DFT results

PET-OMat-S (machine-learned potential) predicts that HfTi3Ga4Sb4 (No. 107) has a bulk modulus of 81 GPa.

HSE06+D3(BJ) predicts that TiS3 (No. 63) (-0.75% biaxial strain in the (010) plane) has a volume of 17.3 A^3/atom. As measured, unstrained TiS3 (P21/m) has a volume of 18.12 Å³/atom (293 K, diffraction).

r2SCAN predicts that Be2Zn3S4Se (No. 119) (+1.2% shear strain between [100] and [001]) has a strain energy of 0.465 meV per atom and a shear stress τ of 0.689 GPa.

HSE06 gives In2Ga4PAs5 (Pmm2) a lowest zone-center optical phonon frequency (negative if imaginary) of 52.11 cm-1.

PBEsol predicts that PdTeSe (P3m1) has a volume of 21.4 A^3/atom.

HISS predicts that Ni3Zn3Ge (No. 166) has a lowest zone-center optical phonon frequency (negative if imaginary) of 79.46 cm-1.

PET-OMAD-S (machine-learned potential) gives TiPtSi (No. 216) a formation energy per atom of -0.98 eV/atom.

r2SCAN predicts that Rb2TeBr4I2 (No. 12) has a formation energy per atom of -1.22 eV/atom.